DFT results

| Crystal | Symmetry | System | Method | Remark | Computed E<sub>g</sub>^dir [eV] | measured |
|---|---|---|---|---|---|---|
| HfRuIrAl | F-43m | - | M11 | - | 4.343 | - |
| CaV<sub>2</sub>O<sub>6</sub> | C2/m | +1% uniaxial strain along [001], other dimensions held | rev-vdW-DF2 | - | 2.665 | - |
| ordered Mg<sub>2</sub>Ta<sub>0.5</sub>Nb<sub>0.5</sub>N<sub>3</sub> | C2 | - | HISS | - | 2.969 | - |
| chalcopyrite CdSnP<sub>2</sub> | I-42d | +4.5% shear strain between [001] and [100] | DD-RSH-CAM | - | 0.973 | unstrained CdSnP2 (I-42d): band gap = 1.23 eV (77 K, direct, A transition, photoluminescence) |
| SrCuH<sub>3</sub> | Cmc2<sub>1</sub> | at 2.5 GPa | HSE06 | - | 2.114 | - |
| ordered Sn<sub>0.4</sub>Ge<sub>0.6</sub>S<sub>0.4</sub>Se<sub>0.6</sub> | R3m | at 0.5 GPa | LDA | doubtful: the gap is so narrow that the bands may be crossed or inverted | 0.246 | - |
| ordered Cs<sub>0.5</sub>Li<sub>0.5</sub>AgTe | P-3m1 | - | HSE06 | - | 1.482 | - |
| ordered Mg<sub>0.5</sub>Zn<sub>0.25</sub>Cd<sub>0.25</sub>Se | Cm | +3% biaxial strain in the (010) plane | r²SCAN | - | 1.835 | - |
| AuAlTe2 | I-42d | - | optB88-vdW | doubtful: the gap is so narrow that the bands may be crossed or inverted | 0.096 | - |
| Ba<sub>3</sub>Bi<sub>2</sub> | R-3 | - | HSE06 | - | 0.270 | - |
| ordered K<sub>0.5</sub>Li<sub>0.5</sub>MgBi | P4mm | - | r2SCANh | - | 1.279 | - |
| MgZn3S2Se2 | R3m | -1% uniaxial strain along [0001] | M06-HF | - | 7.804 | - |
| kesterite AgCuZnSnSe<sub>4</sub> | - | - | r2SCANh | - | 0.667 | AgCuZnSnSe4 (alloy, I-4): band gap = 1.12 eV (film) |
| NaBa2SbO | P4/mmm | - | HSE06 | - | 0.393 | - |
| monoclinic HfO<sub>2</sub> | - | +3% uniaxial strain along [001], other dimensions held | HSE06 | - | 5.795 | unstrained HfO2 (monoclinic, P21/c): smallest direct gap = 5.61 eV (powder, 300 K, diffuse reflectance) |
| CaGeF<sub>6</sub> | Fm-3m | - | r²SCAN | - | 7.248 | - |